Simulation summary

ordered MoS1.5Se0.5 [No. 11], isolated sheet, 3L by DFT-HSE06 -> computed band gap 1.5 eV [experimental value: MoS1.5Se0.5 (alloy, P63/mmc): optical gap 1.79 eV (1 layer, photoluminescence)]
MnSe (manganese(II) selenide) [No. 225], (001) surface plane, slab thickness = 13.1 Å by RPBE (remark: not the ground state) -> computed band gap 0.0 eV [experimental value: bulk MnSe (NaCl type, Fm-3m): band gap 2.5 eV]
Fe2Ni3 [No. 12], (100) surface plane, slab thickness = 7.1 Å by DFT-r2SCAN -> computed band gap 0.0 eV
CuPt-ordered In0.5Al0.5P by DFT-HSE06 -> computed band gap 2.1 eV [experimental value: In0.5Al0.5P (zincblende random alloy, F-43m): smallest direct gap 2.6 eV (film, low-temperature optical absorption)]
ordered InTe0.5S0.5 [No. 31], (100) surface plane, slab thickness = 6.3 Å by DFT-HSE06 (remark: doubtful: the step to a band edge, which was taken from another method's bands, may not hold here) -> computed band gap 0.7 eV
full-Heusler AlFe2Nb, (110) surface plane, slab thickness = 8.4 Å by DFT-r2SCAN (remark: doubtful) -> computed band gap 0.0 eV
CsCl-type rhodium aluminide, (110) surface plane, slab thickness = 17.0 Å by DFT-PBEsol -> computed band gap 0.0 eV
O11Ta2W2 [No. 166] by DFT-r2SCAN -> computed band gap 3.3 eV